{"formula": "AgCuIn3", "sg": "P3m1", "xc": "SevenNet-l3i5 (machine-learned potential)", "ΔH_f [eV atom⁻¹]": 0.03}
{"formula": "tetragonal ordered Zr0.25Ti0.5Hf0.25N", "sg": "P4mm", "xc": "PBEsol", "bulk resistivity at room temperature [μΩ·cm]": 26.0}
{"formula": "tetragonal Ga2AlN3", "sg": "I-4m2", "xc": "PBEsol", "ρ [g/cc]": 5.215, "mean NN distance [Å]": 1.921, "lattice constant a [Å]": 3.155, "lattice parameter c [Å]": 13.34, "average distance from the N site to its 4 nearest neighbors [Å]": 1.930}
{"formula": "SrMg2N2", "sg": "P-3m1", "xc": "HSE06@PBE", "computed bandgap [eV]": 2.96}
{"formula": "AlB2-type ZrB2", "xc": "PBEsol", "ΔH_f [eV atom⁻¹]": -1.08, "measured": "formation enthalpy = -308.78 kJ/mol"}
{"formula": "cubic KTaO3", "sg": "Pm-3m", "case": "ε_biax = +2% in the (001) plane, all other strains zero", "xc": "PBEsol", "strain energy E_s [meV per atom]": 15.15, "half-trace of the in-plane stress tensor (compression negative) [GPa]": 9.416}
{"formula": "rock-salt CaSe", "case": "under 1 GPa", "xc": "HSE06", "computed bandgap [eV]": 2.88, "measured": "CaSe (NaCl structure, Fm-3m) at ambient pressure: band gap = 3.85 eV (2 K, indirect, X-Gamma)"}
{"formula": "trigonal TiWN", "sg": "P3m1", "xc": "PBEsol", "N(E) within ~0.2 eV of E_F [states/eV per atom]": 0.397, "Fermi velocity averaged over the Fermi surface [10⁵ m/s]": 5.469, "G_Hill [GPa]": 142.5, "modulus of elasticity (Hill average) [GPa]": 364.1, "C11 [GPa]": 486.6, "C12 [GPa]": 128.0}
{"formula": "B1 ScSb", "xc": "MACE-MPA-0 (machine-learned potential)", "remark": "without LO-TO splitting", "maximum zone-center phonon frequency (no LO-TO splitting) [cm-1]": 196}
{"formula": "rhombohedral AlZrC2", "sg": "R-3m", "case": "keeping the HfZrC2 lattice", "xc": "r2SCAN", "basal-plane resistivity scaling figure of merit (ρ_0λ) [10⁻¹⁶ Ω m²]": 8.386, "ρλ product along [001] [10⁻¹⁶ Ω m²]": 11.42}
{"formula": "PbAg2S2", "sg": "P-3m1", "xc": "vdW-DF-C09", "lowest optical phonon frequency at Γ (imaginary shown as negative) [cm-1]": 60.64}
{"formula": "orthorhombic ordered Ta0.5Nb0.5N", "sg": "Pmm2", "xc": "r2SCAN+SOC", "mean atomic volume [Å³/atom]": 10.8}
{"formula": "InGaN2", "sg": "P3m1", "case": "-1.2% biaxial strain in the (0001) plane", "xc": "PBE", "reciprocal of the direction-averaged inverse hole effective mass [m0]": 0.167}
{"formula": "tetragonal TiTaCu2", "sg": "P4/mmm", "xc": "PET-OMat-S (machine-learned potential)", "mean atomic volume [Å³/atom]": 14.7}
{"formula": "trigonal SrCd2Si2", "sg": "P-3m1", "xc": "PBEsol", "ρλ product along [001] [10⁻¹⁶ Ω m²]": 15.88}
{"formula": "hcp Li", "sg": "P6_3/mmc", "xc": "r2SCAN", "bulk resistivity at room temperature [μΩ·cm]": 9.1, "measured": "Li (Im-3m): resistivity = 9.26 μΩ cm (given as conductivity)"}
{"formula": "LiI", "sg": "P63mc", "xc": "PBE+D3(BJ)", "remark": "doubtful: it includes the strain energy of another functional's geometry", "relative energy (rocksalt phase = 0) [meV per atom]": 32.31}
{"formula": "tetragonal Ti2Ag", "sg": "I4/mmm", "xc": "LAK", "remark": "doubtful: it includes the strain energy of another functional's geometry", "ΔH_f [eV atom⁻¹]": 0.09, "measured": "formation enthalpy = -6.901 kJ/mol (powder, direct synthesis calorimetry)"}
{"formula": "B11 ZrAg", "sg": "P4/nmm", "xc": "PBEsol", "ΔH_f [eV atom⁻¹]": -0.16}
{"formula": "tetragonal Bi2O2Se", "sg": "I4/mmm", "xc": "PET-OMAD-S (machine-learned potential)", "Tr(κ_L)/3 at room temperature [W m⁻¹ K⁻¹]": 2.438, "lattice thermal conductivity perpendicular to the c axis at room temperature [W m⁻¹ K⁻¹]": 2.933, "κ_L along the c axis at room temperature [W m⁻¹ K⁻¹]": 1.447, "average lattice thermal conductivity of the isotopically pure crystal at room temperature [W m⁻¹ K⁻¹]": 2.453, "measured": "thermal conductivity = 1 W/(m K) (polycrystal, 295 K, measured total), thermal conductivity = 1.74 W/(m K) (single crystal, in the basal plane, 300 K, frequency-domain thermoreflectance), thermal conductivity = 0.92 W/(m K) (single crystal, along c, 300 K, frequency-domain thermoreflectance)"}
{"formula": "tetragonal Ag2CuIn", "sg": "I-4m2", "case": "keeping the Ag2CuAl lattice", "xc": "r2SCAN", "N(E) within ~0.2 eV of E_F [states/eV per atom]": 0.281, "Drude ħω_p (rms average over x, y and z) [eV]": 8.819, "basal-plane Drude plasma energy ħω_p [eV]": 9.069, "unscreened plasma frequency along c [eV]": 8.297, "product of resistivity and electron mean free path, averaged over directions [10⁻¹⁶ Ω m²]": 8.523, "basal-plane resistivity scaling figure of merit (ρ_0λ) [10⁻¹⁶ Ω m²]": 8.215}
{"formula": "tetragonal CsNaS", "sg": "P4/nmm", "case": "under 1 GPa", "xc": "r2SCAN", "reciprocal of the direction-averaged inverse hole effective mass [m0]": 1.284}
{"formula": "fcc Ti", "case": "(111) biaxial strain, ε = +1.6%", "xc": "LDA", "N(E) within ~0.2 eV of E_F [states/eV per atom]": 1.706, "Fermi velocity averaged over the Fermi surface [10⁵ m/s]": 3.492, "Drude ħω_p (rms average over x, y and z) [eV]": 5.948, "basal-plane Drude plasma energy ħω_p [eV]": 5.989, "unscreened plasma frequency along c [eV]": 5.865, "product of resistivity and electron mean free path, averaged over directions [10⁻¹⁶ Ω m²]": 5.352, "measured": "unstrained Ti (P63/mmc): plasma energy = 2.52 eV (Drude fit by eye to infrared optical constants)"}
{"formula": "D022 TaAl3", "sg": "I4/mmm", "case": "-2.4% biaxial strain in the (110) plane", "xc": "PBEsol", "remark": "doubtful", "bulk resistivity at room temperature [μΩ·cm]": 21.6, "measured": "unstrained TaAl3 (I4/mmm): resistivity = 141.9 μΩ cm"}
{"formula": "orthorhombic ordered Ge0.25Si0.75", "sg": "Fmm2", "case": "-1% [100] uniaxial strain", "xc": "r2SCAN", "mean atomic volume [Å³/atom]": 21.7}
{"formula": "hexagonal TaVC2", "sg": "P-6m2", "xc": "PBEsol", "basal-plane resistivity scaling figure of merit (ρ_0λ) [10⁻¹⁶ Ω m²]": 11.06, "ρλ product along [001] [10⁻¹⁶ Ω m²]": 5.797}
{"formula": "Ba2MgWS6", "sg": "Fm-3m", "xc": "r2SCAN", "mean atomic volume [Å³/atom]": 23.2}
{"formula": "cuprite (Cu2O)", "case": "under 10 GPa", "xc": "rigid-ion Morse (force field)", "mean atomic volume [Å³/atom]": 12.1, "measured": "Cu2O (Pn-3m) at ambient pressure: volume = 12.97 Å³/atom (diffraction)"}
{"formula": "orthorhombic Ru3SiO8", "sg": "Immm", "xc": "PBEsol", "magnetic moment [μB/atom]": 0.11}
{"formula": "tetragonal AlPS4", "sg": "I-4", "xc": "PBEsol", "mean atomic volume [Å³/atom]": 22.0, "measured": "AlPS4 (P222): volume = 23.99 Å³/atom (diffraction)"}
{"formula": "alpha-GeTe", "sg": "R3m", "case": "at 0.5 GPa", "xc": "PBEsol", "computed bandgap [eV]": 0.31, "measured": "GeTe (R3m) at ambient pressure: optical gap = 0.8 eV (crystalline, approximate absorption edge, probably Burstein-shifted above the true gap)"}
{"formula": "tetragonal LaRu2Si2", "sg": "I4/mmm", "xc": "LAK", "N(E) within ~0.2 eV of E_F [states/eV per atom]": 0.412}